Calculated properties

* V₅MnCoN₇ (No. 156), without spin polarization: r2SCAN volume 8.3 Å³ per atom
* Ir₂FeMn (No. 63): r2SCAN volume 13.5 Å³ per atom
* silicon dioxide (No. 122): r2SCAN+rVV10 volume 14.4 Å³ per atom; vs measured: SiO2 (P3121): volume 12.58 Å³/atom (diffraction)
* CrBi₄GdGe₆Te₁₅ (No. 143): r2SCAN+rVV10 volume 30.4 Å³ per atom
* calcite-type strontium carbonate (No. 167): r2SCAN+U volume 14.4 Å³ per atom; vs measured: SrCO3 (Pnma): volume 12.95 Å³/atom (diffraction)
* In₈ZnMg₃S₁₆ (No. 115): r2SCAN+rVV10 volume 22.0 Å³ per atom
* AlRe₄Ta₃ (No. 139): r2SCAN volume 15.8 Å³ per atom
* Sr₉Ru₁₆O₅₂ (No. 2): r2SCAN volume 13.9 Å³ per atom
* Bi₃AlBa₃ (No. 64): r2SCAN+rVV10 volume 40.4 Å³ per atom
* CuGa2Si4O12 (P21): r2SCAN+U+rVV10 volume 11.5 Å³ per atom
* In₁₅MnCdAg₁₅Se₁₆S₁₆ (No. 3): r2SCAN+rVV10 volume 25.7 Å³ per atom
* Sr3Pt2Cu (Pnma): r2SCAN volume 26.8 Å³ per atom
* Ga₃Ir₃Ni₂ (No. 123): r2SCAN volume 13.0 Å³ per atom
* RhAl₁₆Ag₁₅Se₂₄S₈ (No. 1): r2SCANh volume 23.5 Å³ per atom
* BeW₄B₄ (No. 38): r2SCAN volume 10.1 Å³ per atom
* Sn₂NaSb₂ (No. 166): r2SCAN+rVV10 volume 30.2 Å³ per atom
* NaCa3La3Cd6As6Se5 (P3m1): r2SCAN volume 27.0 Å³ per atom
* ZnSBr₂ (No. 5): r2SCAN volume 31.4 Å³ per atom
* AlZr₃C (No. 221): r2SCAN volume 18.4 Å³ per atom
* Ta₈AsS (No. 12): r2SCAN volume 17.6 Å³ per atom
* YIn2(BO3)3 (P-3c1): r2SCAN volume 10.9 Å³ per atom
* IrRh₃Bi₄SrBa₇O₂₀ (No. 1): r2SCAN+rVV10 volume 15.9 Å³ per atom
* BaRuO3 (P-6m2): r2SCAN volume 14.5 Å³ per atom; vs measured: BaRuO3 (R-3m): volume 13.78 Å³/atom (diffraction)
* Al₆GaSb₇ (No. 173): r2SCAN+rVV10 volume 29.1 Å³ per atom